DFT results

| Crystal | Symmetry | System | Method | Theoretical band gap [eV] | measured |
|---|---|---|---|---|---|
| LuAsO3 | R3m | - | LDA | 4.05 | - |
| Sn3O4 | P21/c | -3% isotropic strain within the (100) plane | HSE06 | 2.29 | Sn3O4 (P21/c): band gap = 2.61 eV (nanostructure, diffuse reflectance) |
| TiCo2IrSi5 | P3m1 | -1% biaxial strain in the (0001) plane | HSE06 | 0.00 | - |
| scheelite-type BaMoO4 | I41/a | - | HSE06 | 5.71 | optical gap = 4.47 eV (scheelite, powder, ball-milled 30 min at 850 rpm, crystallite size 27 nm, UV-Vis absorption) |
| Cd5ZnSSe5 | P3m1 | -3% isotropic strain within the (0001) plane | HSE06 | 1.45 | - |
| Ag3AsSe3 | R3c | -0.75% isotropic strain within the (0001) plane | vdW-DF | 0.87 | - |
| AgH2OCl | Pmma | +1% biaxial strain in the (001) plane | DD-r2SCANH | 4.33 | - |
| ZrSnSe4 | Imm2 | - | HSE06 | 0.91 | - |